Computed values

Formula & Space group & Case & Functional & Result & observed \\
\hline
Fe2WO6 & P42/mnm & - & r2SCAN & net magnetization 0.00 μB per atom & - \\
SrSi2-type BaSi$_2$ & - & - & PBE & mass density 4.18 g/cc; E$_{compound}$ − E$_{competing}$ phases 7 meV/atom; atomisation energy per atom 4.04 eV/atom; density of states at the Fermi level 0.054 per eV per atom & BaSi2 (orthorhombic BaSi2 type, Pnma): density 3.54 g/cm³ \\
orthorhombic WMnP & Pnma & double counting: fixed, kelvin: 600 & PBEsol+DMFT at 600 K with a fixed double counting & share of the density of states projected onto magnetic ions at the poorer gap edge in dynamical mean-field theory (0 if there is no gap or a wide band sets it) 0.0 %; mean persistent Mn moment (DMFT) 0.8 μ_B & - \\
orthorhombic Li$_3$OF & Cmcm & - & HSE06 & calculated E$_{gap}$ 5.81 eV & - \\
cubic Cs$_2$TlCrF$_6$ & Fm$\bar{3}$m & - & PBE & volume per atom 20.3 Å³/atom & - \\
monoclinic LiHo(CN$_2$)$_2$ & C2/m & - & r2SCAN & E$_f$ -0.87 eV/atom & - \\
orthorhombic Ba$_3$FeO$_5$ & Ibam & - & r2SCAN & E$_f$ -2.52 eV/atom & - \\
Cs2NiFeO4 & I-4 & - & r²SCAN+U & mass density 5.07 g/cc & - \\
Pb2Bi2O4Te & C2/m & - & HSE06 & calculated E$_g$^dir 1.50 eV & - \\
hexagonal TlCoCl$_3$ & P6$_3$/mmc & double counting: following, kelvin: 600 & PBEsol+DMFT at 600 K & proportion of states on the magnetic ions at that gap's poorer edge 89 % & - \\
IrBe3 & I4/mmm & - & r2SCAN & calculated E$_{gap}$ 0.00 eV & - \\
trigonal YbBe$_2$As$_2$ & P$\bar{3}$m1 & - & r2SCAN & bulk modulus 79 GPa & - \\
triclinic Sr$_4$MnO$_5$ & P$\bar{1}$ & - & r²SCAN+U & E$_f$ -2.76 eV/atom & - \\
hexagonal Ta$_3$Fe$_3$B$_2$C & P$\bar{6}$2m & - & PBE & mass density 12.72 g/cc; E$_{compound}$ − E$_{competing}$ phases 92 meV/atom; atomisation energy per atom 7.08 eV/atom; density of states at the Fermi level 0.64 per eV per atom & - \\
hexagonal AlHSe & P$\bar{6}$m2 & - & r²SCAN+rVV10 & net magnetization 0.00 μB per atom & - \\
orthorhombic Mn$_2$NiCuAs$_2$ & Pmn2$_1$ & - & r2SCAN & modulus of rigidity (G) 33.6 GPa; elastic modulus 90.9 GPa & - \\
rhombohedral Gd(OH)$_3$ & R3c & - & r²SCAN+rVV10 & volume per atom 10.9 Å³/atom & Gd(OH)3 (P63/m): volume 9.00 Å³/atom (diffraction) \\
Ba3Hf2GeO9 & P-3m1 & - & r²SCANh & net magnetization 0.00 μB per atom & - \\
Y3Pt3Ga8 & C2/m & - & r2SCAN & volume per atom 18.0 Å³/atom & - \\
monoclinic K$_2$CuAuCl$_6$ & C2/m & - & a fit to the RPA's screening (on r²SCAN's bands) & inverse screening radius 1.08 Å⁻¹ & - \\
tetragonal BiSbO$_3$ & I4$_1$md & - & PBE & calculated E$_g$^dir 2.90 eV & - \\
Rb3K5Be8O12 & P1 & - & r²SCAN+rVV10 & volume per atom 14.2 Å³/atom & - \\
rhombohedral ScTiAsSe$_2$ & R3m & - & HSE06 & E$_g$ (HSE06) 0.00 eV & - \\
tetragonal BaTiFeAs$_2$ & P4$_2$/mmc & - & r2SCAN & max. atomic moment 2.91 μ_B; saturation magnetic polarisation J$_s$ 0.21 T; Fermi-level spin polarization magnitude 99 %; energy of the lowest non-ferromagnetic order relative to the ferromagnetic state 58 meV per magnetic atom & - \\